SnGeO₂ (No. 129)
functional: r2SCAN+rVV10
cell volume per atom: 15.4 Å3/atom

CsAgO (Cmcm)
functional: MACE-MPA-0 (machine-learned potential)
cell volume per atom: 30.7 Å3/atom
expt.: CsAgO (I4/m): volume 27.01 Å³/atom (diffraction)

Ge2Ga2Te5 (P-3m1), +2.4% biaxial strain in the (0001) plane
functional: r2SCAN+rVV10
cell volume per atom: 27.5 Å3/atom

ZnBe₃Te₄ (No. 160)
functional: MACE-MPA-0+D3(BJ) (machine-learned potential)
cell volume per atom: 23.7 Å3/atom

Ge₂SbGaTe₅ (No. 156), +0.75% biaxial strain in the (0001) plane
functional: rev-vdW-DF2
cell volume per atom: 28.6 Å3/atom

AlAsO4 (P3121), +4.5% biaxial strain in the (0001) plane
functional: PBEsol
cell volume per atom: 14.9 Å3/atom
expt.: unstrained AlAsO4 (P3121): volume 13.68 Å³/atom (diffraction)

WMo₃S₈ (No. 187)
functional: PBE+D3(BJ)
cell volume per atom: 17.3 Å3/atom

Bi2Sb4Te9 (P-3m1), -3% biaxial strain in the (0001) plane
functional: r2SCAN+D3(BJ)
cell volume per atom: 32.5 Å3/atom